Calculated properties

monoclinic BaAl$_{2}$As$_{2}$ [P2$_{1}$/c] by DD-r2SCANH with spin-orbit coupling => calculated band gap 1.67 eV
rhombohedral Al$_{2}$OSe$_{2}$ [R$\bar{3}$m] by DFT-HSE06 => calculated band gap 4.29 eV
tetragonal K$_{8}$Hg$_{2}$In$_{5}$VTe$_{16}$ [P$\bar{4}$2m] by DFT-HSE06 => calculated band gap 1.16 eV
trigonal Ti$_{12}$Pt$_{2}$Au$_{4}$C$_{9}$ [P$\bar{3}$m1] by DFT-r2SCAN => calculated band gap 0.00 eV
GdGa18B5N24 [P1] by HSEsol => calculated band gap 3.54 eV
triclinic TlLa$_{8}$Ga$_{3}$N$_{12}$ [P$\bar{1}$] by r2SCAN+rVV10 => calculated band gap 2.02 eV
monoclinic Ba$_{2}$HgTeO$_{6}$ [C2/m] by DD-RSH-CAM with spin-orbit coupling => calculated band gap 3.05 eV
Hf2TiTa2OsAu2 [Pmma] by DFT-PBEsol => calculated band gap 0.00 eV
orthorhombic Ti$_{15}$WO$_{32}$ [Fmmm], ISPIN = 1 by r2SCANh => calculated band gap 0.50 eV
monoclinic Cs$_{13}$NaMgGe$_{16}$ [P2$_{1}$/c] by DFT-HSE06 => calculated band gap 1.88 eV
rhombohedral Li$_{20}$Al$_{4}$H$_{7}$F$_{25}$ [R3] by DFT-HSE06 => calculated band gap 6.34 eV
monoclinic Ag$_{2}$GeS$_{3}$ [Cc] by DFT-HSE06 => calculated band gap 1.57 eV; vs observed: Ag2GeS3 (Cmc21): band gap = 1.98 eV (optical absorption edge)